- C10H14FeN4O12 (space group P-1, triclinic), at a pressure of 4 GPa: r2SCAN+rVV10 volume 7.7 A^3/atom [experiment: C10H14FeN4O12 (P-1) at ambient pressure: volume 9.23 Å³/atom (292 K, diffraction)]
- Cu4Al2InBS8 (space group C2, monoclinic), +0.5% (001) biaxial strain: PET-OMAD-S (machine-learned potential) volume 17.6 A^3/atom
- Al4Zr2C5 (space group R-3m), +1.5% biaxial strain in the (10-10) plane: MACE-MPA-0 (machine-learned potential) volume 12.4 A^3/atom [experiment: unstrained Al4Zr2C5 (R3m): volume 11.86 Å³/atom (diffraction)]
- Sr2RhFeSi2 (space group P-4m2, tetragonal): GAM volume 23.9 A^3/atom